At the r2SCAN+rVV10 level, K3CuAu2As2 in C2/m shows a density of 5.88 g/cm3, an E_compound − E_competing phases of -7 meV per atom and a cohesion energy of 3.08 eV atom⁻¹. According to r2SCAN+D4, MoPTe in R-3m (non-spin-polarized) has a density of 6.75 g/cm3. According to PBEsol, Li9B3Sb2 in Immm has a formation enthalpy of -0.4 eV atom⁻¹. At the rev-vdW-DF2 level, ICl in P21/c shows a cell volume per atom of 33 Å^3/atom. Experiment gives ICl (P21/c) a volume of 35.72 Å³/atom (diffraction). At the r2SCAN, of the electrons alone, at long wavelengths level, tetragonal CdP2 shows a refraction index of 2.985 and an optical anisotropy Δn of 0.097. When it is measured, the refractive index is 3.422 (single crystal, at 632.8 nm, in the basal plane, 293 K). At the r2SCAN level, Ti2N in P-3m1 (remark: the magnetic order is undecided) shows a largest atomic magnetic moment of 0.11 μB, a magnetic polarization J of 0.14 T, an abs((N_↑ − N_↓)/(N_↑ + N_↓)) at EF of 31 % and a min(E_non-FM) − EFM of 3 meV per magnetic atom. At the PBEsol level, HfCu2 in I4/mmm shows a ρ(300 K) of 35 μΩ-cm. At the r2SCAN level, BaCu2SnS4 in P3121 shows a heavier-carrier mean m* of 1.19 m_0.